Simulation summary

We ran PBEsol on FeSi-type RuSi (space group P213) (-2% biaxial strain in the (111) plane) and found that its volume is 12.5 Å³ per atom. When NbTiMo₄ (space group Cmmm) is calculated with PBEsol (remark: without LO-TO splitting), the top optical phonon is 270 cm⁻¹. When TaMnIrAl (space group F-43m) is calculated with PBEsol (remark: without LO-TO splitting), the top optical phonon is 318 cm⁻¹. When Mg₂Zn₃O₅ (space group I-4m2) is calculated with LDA (remark: doubtful: it includes the strain energy of another functional's geometry), the energy of formation is -2.20 eV per atom. When Ag₃Sc₂Au₂Zn (space group P-4m2) is calculated with PBEsol, the lowest optical phonon at the zone centre (negative if imaginary) is 67.28 cm⁻¹. We ran LDA on Cs₂SrMnI₂Br₄ (space group I4/mmm) (remark: doubtful: it includes the strain energy of another functional's geometry) and found that its energy of mixing from Cs2SrMnBr6 and Cs2SrMnI6 in the Fm-3m structure is 5.876 meV/atom. When Cu₂ZnSiSe₂Te₂ (space group Fmm2) is calculated with r2SCAN, the mean electron mass is 0.23 electron masses. We ran r2SCAN on Hf₂WB₂ (space group P4/mbm) (same cell size and shape as Ta₂WB₂) and found that its mean distance to the nearest neighbour is 2.205 Å and its mean distance from the Hf site to its 6 nearest neighbours is 2.449 Å. When MoCuAl₂ (space group P4/mmm) is calculated with HISS, the transverse speed of sound in a polycrystal is 4.035 km/s and the elastic Debye temperature is 553.7 K. We ran r2SCAN on CdZn₂SeS₂ (space group Cc) and found that its highest zone-centre vibration of the computed cell is 316.3 cm⁻¹ and its energy of mixing from CdZn2Se3 and CdZn2S3 in the Cc structure is 4.506 meV/atom. We ran HSE06 on Al₃P₂N (space group P-4m2) and found that its volume is 16.4 Å³ per atom. As measured, unstrained CaAl2O4 (P21/c) has a volume of 12.73 Å³/atom (diffraction). When calcium monoaluminate (space group P2₁/m) (-2.4% uniaxial strain parallel to [100]) is calculated with r2SCAN, the volume is 10.2 Å³ per atom. We ran PBEsol on Mg₃BeN₂O (space group P4/mmm) (remark: without LO-TO splitting) and found that its top optical phonon is 1282 cm⁻¹. When Pb₂CdSn₂S₅ (space group R-3m) ((0001)-plane biaxial strain: -1.5%) is calculated with PBEsol, the theoretical band gap is 0.00 eV. When FeSi2 (space group P4/mmm) (+1% uniaxial strain along [001]) is calculated with r2SCAN, the density of states within about 0.2 eV of the Fermi level is 0.382 states/eV per atom, the mean Fermi velocity is 2.638 10⁵ m/s, the energy relative to the unstrained cell is 1.678 meV/atom and the uniaxial stress, positive in tension is 4.365 GPa. We ran r2SCAN on SrCa₃S₄ (space group P4/mmm) (-0.75% uniaxial strain parallel to [110]) (remark: without LO-TO splitting) and found that its top optical phonon is 290 cm⁻¹. Experimentally, CsAu (Pm-3m) has a volume of 38.60 Å³/atom (293 K, diffraction). We ran vdW-DF-cx on caesium auride (space group Fm-3m) and found that its volume is 43.9 Å³ per atom. When SnGeMnTe₄ (space group Cm) is calculated with PBEsol, the volume is 27.4 Å³ per atom. We ran HSE06 on TiNbCN (space group P2₁/m) and found that its volume is 10.2 Å³ per atom. We ran HISS on Ga₃AlAs₃Sb (space group R3m) and found that its theoretical smallest direct gap is 1.074 eV. When disilicon hexabromide (space group R-3) (P = 1 GPa) is calculated with GW (G0W0@HSE06), the theoretical smallest direct gap is 7.056 eV. We ran r2SCAN on ScIrNiIn (space group F-43m) (remark: without LO-TO splitting) and found that its top optical phonon is 247 cm⁻¹. When K₂NaLiZn₂O₄ (space group Cm) is calculated with PBEsol, the mean electron mass is 0.33 electron masses. When Be₂TeS (space group P2/m) is calculated with MACE-MPA-0+D3(BJ) (machine-learned potential), the energy of formation is -0.58 eV per atom. When RbK2NaBr4 (space group P2/m) is calculated with HSE06, the theoretical band gap is 5.27 eV. We ran HISS on AgZn2Ga (space group R3m) (+2.25% shear strain between [1-100] and [11-20]) and found that its theoretical band gap is 0.00 eV. When Rb₅BrI₄ (space group I4/mmm) is calculated with LDA, the mean electron mass is 0.34 electron masses. We ran vdW-DF-C09 on CaYAgZn (space group F-43m) and found that its density of states within about 0.2 eV of the Fermi level is 0.660 states/eV per atom. When Ti₂IrAl₅ (space group C222) is calculated with PBEsol, the energy of formation is -0.49 eV per atom. We ran DD-r2SCANH on Tl₂MgSiS₄ (space group I-42m) (same cell size and shape as K₂MgSiS₄) and found that its theoretical band gap is 1.90 eV. When Ga₅In₃Sb₈ (space group P3m1) is calculated with r2SCAN (remark: without LO-TO splitting), the top optical phonon is 214 cm⁻¹. When PtPd₂ (space group P-3m1) ((0001)-plane biaxial strain: +1%) is calculated with r2SCAN, the volume is 15.1 Å³ per atom.